Calculations on Au5Si (P-62m) with SevenNet-l3i5 (machine-learned potential) (remark: doubtful: it relaxed to a cell whose proportions differ from the given one's by over 8%) yield an energy of formation of 0.1 eV per atom.

Calculations on Li3S4Sb (P-43m) (-0.5% biaxial strain in the (001) plane) with DFT (r2SCAN) yield a density of 2.607 g/cm³, a mean distance to the nearest neighbour of 2.382 Å, a shortest distance from Sb to its first shell of neighbours of 2.354 Å, a longest distance from Sb to its first shell of neighbours of 2.354 Å and a strain normal to the (001) plane of 0.562 %.

Calculations on AlCdLiS3 (Cm) with DD-r2SCANH yield a calculated band gap of 4.3 eV.

Calculations on Ga2Na2S3Se (R3m) with vdW-DF3-opt2 yield a density of states within about 0.2 eV of the Fermi level of 0.692 states/eV per atom.

With WC, we obtain for Pt2SrZn3 (P6/mmm) a density of states within about 0.2 eV of the Fermi level of 0.346 states/eV per atom.

With PET-OMAD-S (machine-learned potential), we obtain for Au2Nb3Ta (Amm2) a bulk modulus of 180 GPa.

With hybrid DFT (HSE06), we obtain for HfTiMnNi (P4mm) an elastic constant C13 of 95.90 GPa, an elastic constant C33 of 316.5 GPa, an elastic constant C44 of 68.88 GPa, a Poisson's ratio (Hill average) of 0.304, a longitudinal speed of sound in a polycrystal of 5.315 km/s and a transverse speed of sound in a polycrystal of 2.819 km/s.

With MACE-MPA-0 (machine-learned potential), we obtain for Ag4PdSn (C2/m) a volume of 18 Å³ per atom.

With hybrid DFT (HSE06), we obtain for GaIn3N3As (P3m1) a bulk modulus of 111 GPa.

With MACE-MPA-0 (machine-learned potential), we obtain for BeCd2Se8Zn5 (R3m) a shear modulus (Hill average) of 21.74 GPa, a Young's modulus (Hill average) of 57.53 GPa, an elastic constant C11 of 87.48 GPa, an elastic constant C12 of 39.03 GPa, an elastic constant C13 of 31.99 GPa and an elastic constant C33 of 106.8 GPa.

Calculations on Ga2In2N3Sb (R3m) with DFT (PBEsol) yield a density of states within about 0.2 eV of the Fermi level of 0.198 states/eV per atom.

Calculations on Al5As2PSb2 (Imm2) with DFT (PBEsol) yield a bulk modulus of 66 GPa.

Calculations on CoCu6Ni2Pt3 (C2/m) with hybrid DFT (HSE06) (remark: doubtful: the run may have ended in a false, metastable or unconverged electronic or spin state) yield an energy of mixing from CoPtCu2 and NiPtCu2 in the R-3m structure of -11.82 meV/atom.

With sX-LDA, we obtain for MgCu2SiS4 (Pmn21) a calculated band gap of 3.0 eV. In the lab, MgCu2SiS4 (Pmn21) shows a band gap of 3.2 eV (powder, UV/Vis/NIR diffuse reflectance).

With r2SCAN+rVV10, we obtain for Ge2I6V (C2/m) a lowest optical phonon at the zone centre (negative if imaginary) of 34.95 cm⁻¹.

Calculations on Cd3MgO4 (Pmmm) with DFT (PBEsol) yield a lowest optical phonon at the zone centre (negative if imaginary) of 75.54 cm⁻¹.